Relaxed structures from a DFT study of Rh on Al's site in AlSb (F-43m)

They can include metastable forms and reference structures, such as a clean host or a free molecule. Learned potentials proposed many of the starting structures, and made any amorphous part.

A periodic cell (Al26RhSb27, charge -1, net moment 3 μB), relaxed in HSE06:
54
Lattice="9.2372 0 -9.2372 0 9.2372 -9.2372 9.2372 9.2372 0" pbc="T T T"
Al 12.284 12.287 -18.454
Al 15.402 15.408 -18.449
Sb 10.715 10.72 -16.997
Sb 16.95 16.958 -16.95
Sb 13.843 13.843 -16.946
Al 12.287 9.276 -15.424
Al 9.26 12.286 -15.428
Al 15.386 12.319 -15.386
Al 12.317 15.382 -15.394
Al 18.451 15.409 -15.402
Al 15.405 18.468 -15.403
Sb 10.776 7.707 -13.867
Sb 7.696 10.787 -13.859
Sb 13.854 10.765 -13.858
Sb 10.764 13.844 -13.868
Sb 13.856 16.935 -13.854
Sb 16.945 13.846 -13.845
Al 12.315 6.176 -12.312
Al 9.237 9.24 -12.322
Al 15.42 9.276 -12.291
Al 12.324 12.318 -12.326
Al 18.455 12.292 -12.285
Al 9.264 15.409 -12.308
Al 15.396 15.384 -12.314
Al 12.309 18.467 -12.305
Sb 10.782 4.619 -10.78
Sb 7.699 7.699 -10.776
Sb 13.868 7.708 -10.773
Sb 4.617 10.787 -10.778
Sb 10.778 10.784 -10.776
Sb 13.866 13.845 -10.766
Sb 7.701 13.877 -10.773
Sb 10.762 16.958 -10.759
Sb 16.987 10.729 -10.722
Al 15.425 12.293 -9.252
Al 12.311 15.41 -9.257
Al 9.239 6.149 -9.236
Al 6.153 9.239 -9.238
Al 12.322 9.239 -9.233
Al 9.238 12.328 -9.235
Rh 9.23 18.416 -9.243
Sb 7.696 4.619 -7.69
Sb 4.609 7.708 -7.697
Sb 10.777 7.698 -7.694
Sb 7.698 10.783 -7.695
Sb 13.859 10.787 -7.693
Sb 10.777 13.876 -7.697
Al 3.076 3.091 -6.159
Al 6.163 6.176 -6.157
Al 9.24 9.24 -6.149
Sb 4.62 4.634 -4.616
Sb 7.701 7.707 -4.604
Sb 10.781 10.787 -4.612
Al 6.165 3.091 -3.073

A periodic cell (Al26RhSb27, charge -1, net moment 3 μB), relaxed in DD-RSH-CAM:
54
Lattice="9.2372 0 -9.2372 0 9.2372 -9.2372 9.2372 9.2372 0" pbc="T T T"
Al 15.412 15.414 -18.456
Al 12.3 12.299 -18.44
Sb 10.737 10.748 -16.973
Sb 13.861 13.859 -16.942
Sb 16.948 16.966 -16.946
Al 12.294 9.278 -15.415
Al 9.271 12.298 -15.41
Al 15.385 12.315 -15.386
Al 12.314 15.382 -15.396
Al 18.46 15.413 -15.411
Al 15.403 18.47 -15.402
Sb 10.789 7.702 -13.867
Sb 7.706 10.783 -13.859
Sb 13.853 10.767 -13.855
Sb 10.767 13.859 -13.851
Sb 16.94 13.861 -13.863
Sb 13.856 16.931 -13.857
Al 12.312 6.154 -12.311
Al 9.243 9.231 -12.323
Al 15.413 9.276 -12.298
Al 6.16 12.306 -12.312
Al 12.321 12.315 -12.326
Al 18.444 12.303 -12.304
Al 9.254 15.411 -12.3
Al 15.396 15.385 -12.315
Al 12.311 18.469 -12.311
Sb 10.779 4.603 -10.778
Sb 7.7 7.696 -10.772
Sb 13.867 7.701 -10.788
Sb 4.613 10.782 -10.767
Sb 10.779 10.778 -10.779
Sb 7.694 13.861 -10.778
Sb 13.849 13.858 -10.771
Sb 10.768 16.963 -10.769
Sb 16.968 10.755 -10.745
Al 15.409 12.302 -9.265
Al 12.3 15.411 -9.252
Al 9.235 6.137 -9.236
Al 6.148 9.23 -9.23
Al 12.322 9.23 -9.242
Al 9.236 12.318 -9.237
Rh 9.235 18.451 -9.245
Sb 7.694 4.603 -7.692
Sb 4.604 7.7 -7.683
Sb 10.771 7.695 -7.7
Sb 7.692 10.778 -7.695
Sb 13.858 10.782 -7.706
Sb 10.779 13.859 -7.695
Al 6.16 6.153 -6.159
Al 9.228 9.23 -6.151
Al 12.312 12.305 -6.159
Sb 4.617 4.613 -4.617
Sb 7.686 7.699 -4.604
Sb 10.767 10.78 -4.614
